Simulation summary

formula & space group & system & lab value & functional & remark & V/N [Å3/atom] \\
\hline
Cs$_2$MoF$_5$ & P4/mmm & - & - & GGA-PBEsol & - & 22 \\
Ga$_2$RuIr & Fm-3m & - & - & GGA-PBEsol & - & 14 \\
Mo4CrSi3 & I4/mcm & +1% biaxial strain in the (100) plane & - & MACE-MPA-0 (machine-learned potential) & - & 14 \\
Zr$_4$TiS$_5$ & C2/m & - & - & GGA-PBEsol & - & 18 \\
MgZnGa$_2$Al$_2$O$_8$ & Imm2 & -0.5% biaxial strain in the (001) plane & - & r²SCAN & - & 10 \\
BaLuMn$_2$O$_6$ & P4/mmm & - & - & PBEsol+U & - & 11 \\
Ti$_2$NiZn$_5$ & I4/mmm & - & - & r²SCAN+rVV10 & - & 14 \\
RbFeGaF$_6$ & P312 & - & - & MACE-MPA-0 (machine-learned potential) & - & 18 \\
Cs2TlCrF6 & Fm-3m & - & - & GGA-PBEsol & - & 19 \\
Ag2S3 & R-3m & at 7.5 GPa & - & r²SCAN+D4 & - & 16 \\
RuZr$_5$N$_5$ & C2/m & - & - & GGA-PBEsol & - & 13 \\
WMoS$_4$ & Cm & - & - & rev-vdW-DF2 & - & 18 \\
PdNi$_2$AgIn$_2$ & Cmmm & - & - & r²SCAN & - & 18 \\
Be$_2$SnGeBi$_4$ & I-4 & - & - & r²SCAN & - & 30 \\
AlCl₃ & P2₁/c & at 8 GPa & AlCl3 (C2/m) at ambient pressure: volume 22.09 Å³/atom (diffraction) & rev-vdW-DF2 & - & 19 \\
Sr$_2$YBiO$_2$Te$_3$ & Cm & +2.4% biaxial strain in the (001) plane & - & GGA-PBEsol & - & 28 \\
Sn$_3$Pt$_2$Se$_{10}$ & P-3m1 & +2% biaxial strain in the (0001) plane & - & r²SCAN+D3(BJ) & - & 24 \\
LaY2O4 & Cmcm & +0.75% biaxial strain in the (001) plane & - & HISS & - & 15 \\
As$_8$Te$_3$ & R-3m & - & - & rev-vdW-DF2 & - & 24 \\
HgSnAs$_2$ & Cm & - & - & GGA-PBEsol & doubtful: it relaxed to a cell whose proportions differ from the given one's by over 8% & 28 \\
Cu3Au-type Ni$_3$Sn & - & - & volume 13.03 Å³/atom (diffraction) & SevenNet-l3i5 (machine-learned potential) & - & 13 \\
Mn$_4$NiC$_2$As & P-6m2 & - & - & HISS & doubtful & 13 \\
Zr$_2$SiGeO$_8$ & Pmma & - & - & HSE & - & 11 \\
Y2Re2CSi2 & C2/m & at 12 GPa & - & MACE-MPA-0 (machine-learned potential) & - & 16 \\